With PBEsol ΔSCF, scaled to measurement, we obtain for CaMg(CO3)2 in P-4n2 an estimated energy of Ce³⁺'s lowest 4f-5d absorption of 3.28 eV.
Calculations on PdNi5TaTe2 (100) in C2/m with DFT-r2SCAN yield an adsorption energy of whole H2O in r2SCAN of -0.27 eV.
Calculations on ScWC2 in P63/mmc with DFT-r2SCAN yield a shear modulus of 180 GPa and a Young's modulus of 442 GPa.
With DFT-r2SCAN, we obtain for cobalt(II) oxide in R-3m (remark: the magnetic order is undecided) a net moment of 0.50 μB per atom.
Calculations on Ti9CuC6Sb2 in C2/m with DFT-PBEsol yield a density of 5.88 g/cm³, an energy above competing phases of -11 meV/atom and a states at Fermi level of 0.40 per eV per atom.
Calculations on GaAg5Pt3 in P-3m1 with DFT-r2SCAN yield an energy of formation of -0.20 eV per atom.
With DFT-r2SCAN, we obtain for MoBiSrKO6 (310) in Pna21 a surface energy of 0.43 J/m².
Calculations on Hf2Y3RbO9 in P21 with DFT-HSE06 yield a computed band gap of 5.27 eV.
With DFT-r2SCAN, we obtain for Ba6In2Al10O25 in C2 a net moment of 0.00 μB per atom.
Calculations on GaInTeO6 (110) in P42nm with HSE06, as a correction to r2SCAN+rVV10 (remark: about 0.7 eV more on a face of like energy) yield an ionisation energy by HSE06 of 9.05 eV and an electron affinity by HSE06 of 6.33 eV.
With DFT-r2SCAN, we obtain for SrCu9Al4 in I4/mcm a volume of 14.4 Å³ per atom.
With DFT-HSE06, we obtain for Th2SrBaRb4O8 in C2/m a computed band gap of 4.30 eV.